DFT results

Task: estimate the r2SCAN result for a (001) slab of AcTlGe (space group No. 74).
Answer: surface energy 0.61 J m-2

Task: estimate the r2SCAN result for BaAgP (space group P63/mmc).
Answer: net magnetic moment μ 0.00 μ_B/atom

Task: estimate the HSE06 result for SrCeN2 (space group R-3m).
Answer: calculated Eg (direct) 2.05 eV and ρ 6.32 g/cc

Task: estimate the G₀W₀@r2SCAN result for Y2O2(SeO3) (space group No. 11).
Answer: calculated G0W0 band gap 6.34 eV

Q: What does VASP (PBEsol) give for the Nb Σ3(111) grain boundary with two B atoms?
A: The segregation energy E_seg is -1.23 eV per solute, the embrittling potency is -0.537 eV per solute and the GB expansion δz is 0.537 angstrom.

Task: estimate the r2SCAN result for Ba2YAsO6 (space group No. 225).
Answer: net magnetic moment μ 0.00 μ_B/atom

Q: What does r2SCAN+rVV10 give for NaPdGe (space group No. 129)?
A: The enthalpy of formation is -0.37 eV per atom.

Q: What does PBEsol give for La on H-terminated GaP(110)?
A: The work per unit area to separate the interface into two free surfaces is 3.08 J m-2.

Task: estimate the RPBE result for a (010) slab of Ba2PdPt2 (space group No. 64).
Answer: RPBE adsorption energy of H -0.26 eV, RPBE adsorption energy of N 1.11 eV and DFT-RPBE ΔΔE_ads(H − N) -1.36 eV

Q: What does VASP (HSE06 single points, Freysoldt) give for threefold F in HfO2, 2 nm on 1.1 nm of SiO2 with a dipole of +0.2 V?
A: The E_binding is 0.000 eV, the log₁₀(ΔVth/mV) is -0.990, the common logarithm of the gate leakage in amperes per square centimeter is -2.49 and the log10 of the RTN magnitude in µV is 1.93.

As measured, Co2MnGe (Fm-3m) has an ordered moment of 3.25 μB (for Mn, XMCD) and a saturation magnetisation of 1.307 T (bulk).
Task: estimate the r2SCAN result for full-Heusler Co2MnGe.
Answer: highest magnetic moment on any atom 3.17 μB, magnetic polarization J 1.27 T, magnitude of the spin polarization at the Fermi level 80 % and min(E_non-FM) − EFM 150 meV per magnetic atom

Task: estimate the r2SCAN result for SrHgCdF6 (space group P3m1).
Answer: cell volume per atom 14.4 A^3/atom